Benchmark for CuC3N4H5S (P21/c)

Volume. Calculations give 10.1 Å³/atom with r2SCAN+rVV10. Experiment gives 10.54 Å³/atom (296 K, diffraction) and 10.75 Å³/atom (293 K, diffraction).